DFT results

According to HSE06 hybrid DFT, Mo2SSe3 (P-6m2) has a calculated band gap of 0.86 eV.
At the HSE06@PBE level, InTe (P6<sub>3</sub>/mmc) (-3.6% (0001) biaxial strain) shows a calculated band gap of 0.90 eV. In the lab, InTe (P63/mmc) shows a band gap of 2.1 eV (film, 1 layer, scanning tunnelling spectroscopy).
At the GW (G0W0 from PBE) level, Bi<sub>2</sub>O<sub>2</sub>Se (I4/mmm) (+4.5% [001] uniaxial strain, lateral dimensions fixed) shows a calculated band gap of 1.09 eV.
According to RPBE, Ag2TaNbO6 (P4/mmm) has a calculated band gap of 1.70 eV.
According to PBE0@PBE, GeF<sub>2</sub> (Pnma) (+1.5% (001) biaxial strain) (remark: doubtful: the step to a band edge, which was taken from another method's bands, may not hold here) has a calculated band gap of 5.95 eV.
At the GW (G0W0 from LDA) level, hexagonal GaN shows a calculated band gap of 3.24 eV. Measurements on GaN (P63mc) find a band gap of 3.4 eV (wurtzite, at Γ).
At the HSE06@PBE level, LaYGa<sub>2</sub>O<sub>6</sub> (P4/mmm) shows a calculated band gap of 4.74 eV.
At the DFT (PBEsol) level, Ni2GeSi (P21/m) (-2.4% biaxial strain in the (001) plane) shows a calculated band gap of 0.00 eV.